Simulation summary

Crystal & Symmetry & System & Functional & Remark & Result & experimental value \\
\hline
B20 FeSi & - & Ir substituting for Si (Ir$_{Si}$), 25% Ir & HLE17 & doubtful: the moment doesn't fit the electron count, so bands are partly filled on this k-mesh & total magnetic moment per cell 9.344 μ_B; largest local spin magnetic moment μ$_{spin}$ 2.425 μ_B & - \\
CaNi4Sb2 & P42/mnm & (100) surface, 7.5 Å film & DFT-PBEsol & - & work function 4.04 eV & - \\
GaSrSb & Pnma, No. 62 & - & DFT-PBEsol & - & E$_{form}$ -0.67 eV atom⁻¹ & - \\
NiHoGe$_{2}$(001) surface & Cmcm, No. 63 & 4.1 Å film & DFT-PBEsol & - & work function 4.20 eV & - \\
NbPd2Al & P4/mmm & - & DFT-r2SCAN & - & unit-cell parameter a 2.877 angstrom; cell parameter along the c axis 7.294 angstrom & - \\
Ir$_{3}$CrLa$_{2}$P$_{4}$ & P$\bar{4}$m2, No. 115 & neutral vacancy on the La sublattice (V$_{La}$), 30-atom cell, from the pure elements & DFT-PBEsol & not the ground state & formation energy 4.86 eV & - \\
MgRb$_{2}$HF$_{3}$ & Immm, No. 71 & - & r2SCAN+rVV10 & - & E$_{form}$ -2.64 eV atom⁻¹ & - \\
Cr3Ir & Pm-3n & Cd substituting for Ir, 1 in 8 & DFT-r2SCAN & - & unit-cell parameter a 4.631 angstrom; average bond length at the dopant site (12 nearest neighbors) 2.667 angstrom; ΔV$_{atom}$/V$_{atom}$ 1.288 % & - \\
scheelite-type CaMoO4 & I41/a & K substituting for Mo, 1 in 8 & DFT-HSE06 & doubtful & theoretical widest gap in the density of states around E$_{F}$ 2.700 eV & undoped CaMoO4 (tetragonal scheelite, I41/a): band gap 4.5 eV (single crystal, optical absorption) \\
In$_{2}$SrBa$_{2}$As$_{4}$(010) surface & C2/m, No. 12 & 6.5 Å film & DFT-PBEsol & - & E$_{vac}$ − E$_{CBM}$ 3.08 eV & - \\
Zr4RhGe & I422 & - & DFT-PBEsol & - & DOS within ~0.2 eV of E$_{F}$ 0.967 states/eV per atom; isotropic shear modulus μ (Hill approximation) 36.04 GPa; Young's modulus (Voigt–Reuss–Hill average) 99.28 GPa; elastic stiffness c11 196.8 GPa; elastic stiffness c12 105.3 GPa; elastic stiffness c13 112.9 GPa & - \\
CrZnScO$_{4}$ & Imma, No. 74 & neutral vacancy on the Zn sublattice (V$_{Zn}$), 28-atom cell & DFT-r2SCAN & - & mean outward relaxation of the nearest neighbours around the defect 0.130 angstrom; largest atomic shift in the host crystal 0.151 angstrom & - \\
ScZrPd6 & P4/mmm & neutral Zr vacancy, 32-atom cell & DFT-r2SCAN & - & mean outward relaxation of the nearest neighbours around the defect -0.013 angstrom; largest atomic shift in the host crystal 0.020 angstrom & - \\
TaPt4 & I4/m & - & PET-MAD-S 1.6 (machine-learned potential) & without LO-TO splitting & maximum zone-center phonon frequency (no LO-TO splitting) 155 1/cm & - \\
CuCo & R3m, No. 160 & Ni substituting for Co (Ni$_{Co}$) (site 1 of 4), 6.25% Ni & DFT-PBEsol & - & DOS within ~0.4 eV of E$_{F}$ 0.880 states/eV per atom; spin polarization ratio near the Fermi energy -57.61 %; total magnetic moment per cell 24.3 μ_B; largest local spin magnetic moment μ$_{spin}$ 1.671 μ_B & - \\
VCaRbCl$_{6}$ & P312, No. 149 & - & DFT-PBEsol & - & magnetization M 0.22 μB per atom & - \\